Calculated properties

Compound  Space group  Case  Method  Calculated direct gap Eg,dir [eV]  measured
ordered W0.5Mo0.5O3  No. 99  at a pressure of 3 GPa  PBE0@PBE  2.429  -
CaZn5O6  P31m  -  HSE06@PBE  2.868  -
ordered NaTa0.5Nb0.5O3  No. 123  -  optB88-vdW  2.043  -
CdBiO2Cl  P21/m  +1% uniaxial strain along [001], other dimensions held  PBE+D3(BJ)  3.035  -
cubic sodium molybdate  -  +1.5% biaxial strain in (111), no Poisson relaxation  PBE0@PBE  6.903  unstrained Na2MoO4 (Fd-3m): optical gap = 4.57 eV (absorption edge from [F(R)hv]^2 plot, UV-Vis diffuse reflectance)
Na6AsPS4Se4  P1  -  GLLB-SC  2.159  -
CdS (cadmium sulfide)  No. 186  -  LDA  0.962  CdS (sphalerite, F-43m): band gap = 2.42 eV (298 K)
pyrargyrite silver thioantimonite  No. 161  under biaxial strain of -1.6% in the (0001) plane  HSE06@PBE  1.725  -
ordered InTe0.25Se0.5S0.25  No. 156  -  PBE0@PBE  1.446  -
CdCl2 (cadmium chloride)  No. 166  -  PBE+D3  3.520  band gap = 6.4 eV (single crystal, near-normal-incidence reflectance)
Hf2ZrS6  No. 148  under biaxial strain of +0.75% in the (0001) plane  PBE0@PBE  3.162  -
TlRbPb2I6  No. 123  -  HSE06@PBE  1.836  -
YAlO3 (yttrium orthoaluminate)  No. 155  -  PBEsol  4.256  -
BaMgHfTiO6  No. 216  -  GW (G₀W₀@PBE)  2.283  -
hexagonal lithium phosphide  No. 194  under biaxial strain of +3% in the (0001) plane  GW (G₀W₀@PBEsol)  2.952  -
Al2S3 (aluminum sulfide)  No. 9  constrained to the Al2Se3 lattice  PBE0@PBE  4.378  unstrained Al2S3 (P61): band gap = 4.1 eV
wurtzite LiF  P63mc  -  GW (G₀W₀@PBE)  12.15  LiF (Fm-3m): optical gap = 12.6 eV (lowest exciton)
Sn4S5Se3  R3m  -0.8% biaxial strain in the (0001) plane  HSE06@PBE  1.147  unstrained SnS1.25Se0.75 (alloy, P-3m1): optical gap = 1.71 eV (300 K, piezoreflectance)
Al2S2Se  No. 164  -  RPBE  0.619  -
FeSi-type ruthenium monosilicide  -  -  PBEsol  0.334  band gap = 0.31 eV (activated resistivity)
zinc-blende GaSb  F-43m  -  PBEsol0  0.844  band gap = 0.72 eV (zinc blende, 300 K, optical absorption)
Bi2Se3O10  No. 15  under biaxial strain of -1.2% in the (001) plane  PBE  3.333  -
Ga3AlN4  P-43m  -0.5% uniaxial strain along [111]  rSCAN  2.813  Ga3AlN4 (alloy, P63mc): band gap = 3.95 eV (film, 106 nm, 300 K, spectroscopic ellipsometry)
BC2N  No. 17  -  GW (G₀W₀@PBE)  3.560  -